- trigonal vanadium(IV) sulfide (P-3m1): r2SCAN+rVV10 formation enthalpy -1.1 eV per atom
- orthorhombic MgCuAl2(001) surface (Cmcm), d_slab = 14.2 Å: DFT-PBEsol workfunction 4.3 eV
- orthorhombic Tl6SiGeF14 (Cmmm): SCAN (remark: doubtful: it includes the strain energy of another functional's geometry) ΔE_mix vs. P4/mbm Tl3GeF7 and P4/mbm Tl3SiF7 0.298 meV per atom
- trigonal Zn2SeS (P3m1), neutral vacancy on the sulfur sublattice (V_{S}) (site 2 of 2), 32-atom cell, μ_i = μ_i(pure element): DFT-r2SCAN E_form 4.1 eV
- trigonal GaAlBAs3(11-20) surface (P3m1), d_slab = 9.6 Å: HSE06@PBE IP 5.3 eV
- orthorhombic TiMo2CrB4 (Amm2): DFT-r2SCAN DOS near E_F (about ±0.4 eV) 0.394 states/eV per atom, spin polarization near E_F 40.88 %, maximum atom-resolved spin moment 1.808 Bohr magnetons
- GeSb2Te4 (R3m), Pb substituting for Sb (site 2 of 2), 1 in 8: WC calculated widest gap in the density of states around E_F 0.259 eV, calculated energy separation between the highest filled and lowest empty states 0.000 eV
- tetragonal GeFe2O4 (I41/amd), aluminum-on-germanium substitution (Al_{Ge}), 1/4 substitution: DFT-PBEsol lattice parameter a 5.883 angstrom, unit-cell edge length c 8.321 angstrom, average nearest-neighbor distance at the 4-coordinate dopant site 1.784 angstrom, ΔV_atom/V_atom -0.798 %
- trigonal B2NP (P3m1), neutral vacancy on the phosphorus sublattice (V_{P}), 36-atom cell, μ_i = μ_i(pure element): DFT-PBEsol E_form 2.4 eV
- trigonal ZrSn3Se8 (P-3m1), freestanding sheet, 1L nanosheet: DFT (LDA) EA 6.0 eV
- Bi2InSbS2Te4, freestanding sheet: LAK (remark: doubtful) IP 5.3 eV
- rhombohedral InGaAsBi(11-20) surface (R3m), d_slab = 8.8 Å: r2SCAN+D4 (remark: doubtful: it includes the strain energy of another functional's geometry) E_surf 0.5 J/m^2
- tetragonal strontium titanium trioxide(100) surface (I4/mcm), d_slab = 11.0 Å: DFT-PBE (remark: doubtful: it includes the strain energy of another functional's geometry) E_surf 0.9 J/m^2
- tetragonal chromium orthoniobate(100) surface (I-4m2), d_slab = 3.9 Å: DFT-r2SCAN IP 5.9 eV
- rhombohedral potassium metaniobate (R-3): DFT-PBE formation enthalpy -2.6 eV per atom [lab value: KNbO3 (orthorhombic perovskite, Amm2): formation enthalpy -1336 kJ/mol (powder, 298 K, oxide melt solution calorimetry with thermochemical cycle)]
- WTeMo2O12 (P4): DFT-r2SCAN V/N 13 Å3/atom